formula  symmetry  case  expt.  theory  remark  result
CdZn₄Se₄Te  R3m  at p = 1 GPa  -  hybrid DFT (HSE06)  -  calculated lowest direct band-gap energy E_dir 0.695 eV
OsSi4P4  P1  -1.5% uniaxial strain along [010]  -  HISS  -  calculated lowest direct band-gap energy E_dir 2.914 eV
InGa₂PAs₂  Imm2  -  -  HSE12  -  calculated lowest direct band-gap energy E_dir 1.431 eV
KTaN₂  I4̄2d  -  KTaN2 (Pbca): band gap 2.5 eV (powder, diffuse reflectance)  hybrid DFT (HSE06)  -  calculated lowest direct band-gap energy E_dir 3.676 eV
Be2Hg4TeSe5  Cm  -4.5% biaxial strain in the (001) plane, other dimensions held  -  hybrid DFT (HSE06)  -  calculated lowest direct band-gap energy E_dir 1.136 eV; E_strained − E_unstrained 47.10 meV atom⁻¹; average in-plane stress (tensile positive) -7.184 GPa
BeZnTe₂  P4̄m2  under uniaxial strain of +1.6% in the [110] direction  -  hybrid DFT (HSE06)  -  calculated lowest direct band-gap energy E_dir 2.784 eV
scheelite-type YVO₄  I4₁/a  under uniaxial strain of +1% in the [001] direction  unstrained YVO4 (zircon, I41/amd): band gap 3.8 eV (single crystal, optical absorption and reflectance)  AM05  -  calculated lowest direct band-gap energy E_dir 2.820 eV
BiSeO  I4/mmm  under uniaxial strain of +2% in the [001] direction  -  r2SCAN0  -  calculated lowest direct band-gap energy E_dir 2.072 eV
zinc-blende ZnTe  -  -  band gap 2.25 eV (sphalerite, at Γ)  RS-DDH  -  calculated lowest direct band-gap energy E_dir 2.031 eV
Na₄Au₂PSb  Amm2  -  -  TPSS  -  calculated lowest direct band-gap energy E_dir 0.423 eV
In₅AlP₄As₂  P3m1  cell parameters taken from In₅AlP₄Sb₂  -  hybrid DFT (HSE06)  -  calculated lowest direct band-gap energy E_dir 0.642 eV
Sr3AsIBr2  P4/mmm  -  -  HSEsol  -  calculated lowest direct band-gap energy E_dir 1.884 eV; hole effective mass (harmonic mean over directions) 0.367 m0; Hill shear modulus 19.78 GPa; Young's modulus (Voigt–Reuss–Hill average) 49.20 GPa; elastic stiffness c11 76.65 GPa; elastic stiffness c12 7.17 GPa
InGaZnO₄  R3m  under uniaxial strain of -1% in the [0001] direction  unstrained InGaZnO4 (R-3m): band gap 3.27 eV (powder, optical gap)  DFT (r2SCAN)  -  calculated lowest direct band-gap energy E_dir 1.801 eV
SnHg₂TeSSe  P2₁  -  -  CAM-B3LYP  -  calculated lowest direct band-gap energy E_dir 4.502 eV
BiSbTe₅  Cm  under uniaxial strain of -2% in the [010] direction  -  r2SCAN+D3(BJ)  -  calculated lowest direct band-gap energy E_dir 0.774 eV
GaAl₂N₃  P3m1  -  GaAl2N3 (alloy, P63mc): band gap 4.87 eV (film, optical transmittance and reflectance)  LDA (VWN)  -  calculated lowest direct band-gap energy E_dir 3.045 eV
BeO₂  Pa3̄  (001) biaxial strain, ε = +1%  -  hybrid DFT (HSE06)  -  calculated lowest direct band-gap energy E_dir 6.720 eV
K₂NaH₂F  Cm  -  -  DFT-PBEsol  -  calculated lowest direct band-gap energy E_dir 3.372 eV
CdZn₅Te₆  P3m1  -  -  EV93  -  calculated lowest direct band-gap energy E_dir 1.470 eV
BaTiO₃  Amm2  sheared by +2.25% between the [001] and [010] axes  unstrained BaTiO3 (tetragonal, P4mm): smallest direct gap 3.05 eV (single crystal, 298 K, from k^2 extrapolation, optical absorption edge)  hybrid DFT (HSE06)  -  calculated lowest direct band-gap energy E_dir 4.131 eV
SrCd₂O₃  Immm  cell parameters taken from SrZn₂O₃  -  WC  doubtful: the gap is so narrow that the bands may be crossed or inverted  calculated lowest direct band-gap energy E_dir 1.163 eV
BAl4As4Sb  I-4m2  +4.5% shear strain between [100] and [001]  -  vdW-DF2  -  calculated lowest direct band-gap energy E_dir 0.316 eV
Sc₂InBN₄  R3m  -  -  hybrid DFT (HSE06)  -  calculated lowest direct band-gap energy E_dir 2.290 eV
Na₂TlBiI₄Br₂  P1  -  -  DFT-PBEsol  -  calculated lowest direct band-gap energy E_dir 2.311 eV